## Ca4Ag3AuAs4 (space group No. 44)
SevenNet-l3i5 (machine-learned potential) results
formation energy: -0.78 eV atom⁻¹

## Li2CdSnS3Se (space group Cm)
DFT-r2SCAN results
formation energy: -1.00 eV atom⁻¹

## Ni3AuIn4 (space group Im-3m)
MACE-MPA-0 (machine-learned potential) results
formation energy: -0.02 eV atom⁻¹

## CaLaRhCu (space group No. 38)
WC results
remark: doubtful: it includes the strain energy of another functional's geometry
formation energy: -0.38 eV atom⁻¹

## SnBiO2I (space group I4mm)
DFT (LDA) results
formation energy: -1.44 eV atom⁻¹

## In3GaPAs3 (space group No. 156)
r²SCAN+SOC results
formation energy: -0.38 eV atom⁻¹

## NbMo2Pt (space group No. 40)
DFT-r2SCAN results
formation energy: -0.23 eV atom⁻¹

## WTi3N4 (space group No. 25)
DFT (LDA) results
remark: doubtful: it includes the strain energy of another functional's geometry
formation energy: -1.89 eV atom⁻¹

## bismuth tantalate (space group No. 141)
DFT-PBEsol results
formation energy: -2.15 eV atom⁻¹

## V3HfCN3 (space group No. 107)
r²SCAN+D3(BJ) results
formation energy: -1.17 eV atom⁻¹

## Pb6SeTe5 (space group No. 12)
PET-OMAD-S (machine-learned potential) results
formation energy: -0.39 eV atom⁻¹

## KRbSe (space group No. 216)
BEEF-vdW results
formation energy: -1.11 eV atom⁻¹

## In4AuSb5 (space group Imm2)
BEEF-vdW results
formation energy: -0.02 eV atom⁻¹

## hexagonal Pd2Ge
vdW-DF-cx results
formation energy: -0.52 eV atom⁻¹

## Ba2MoCuN (space group No. 123)
DFT (LDA) results
remark: doubtful: it includes the strain energy of another functional's geometry
formation energy: 0.00 eV atom⁻¹

## Ta4ZrTi3Si4 (space group No. 12)
DFT-HSE06 results
formation energy: -0.57 eV atom⁻¹

## Cs2Cd2F4BrCl (space group No. 107)
DFT-r2SCAN results
formation energy: -2.30 eV atom⁻¹

## TiNbGa2 (space group No. 123)
r²SCAN+D3(BJ) results
formation energy: -0.47 eV atom⁻¹

## InB4PSb4 (space group No. 82)
DFT-r2SCAN results
formation energy: 0.29 eV atom⁻¹

## FeCo3Ga4 (space group P4/mmm)
DFT-HSE06 results
remark: doubtful: the cell isn't fully relaxed
formation energy: -0.14 eV atom⁻¹

## antimony(III) telluride (space group No. 11)
MACE-MPA-0 (machine-learned potential) results
formation energy: -0.13 eV atom⁻¹
lab value: Sb2Te3 (R-3m): formation enthalpy = -58.9 kJ/mol (at 298 K, by electromotive force measurements)

## bismuth oxyselenide (space group No. 139)
SCAN results
remark: doubtful: it includes the strain energy of another functional's geometry
formation energy: -0.93 eV atom⁻¹
lab value: formation enthalpy = -438 kJ/mol (give or take 0.035, at 298 K, from decomposition pressures)

## Hf4ZnN2S (space group No. 187)
MACE-MPA-0 (machine-learned potential) results
formation energy: -1.27 eV atom⁻¹

## BaCaBiPO6 (space group No. 146)
MACE-MPA-0+D3(BJ) (machine-learned potential) results
formation energy: -2.32 eV atom⁻¹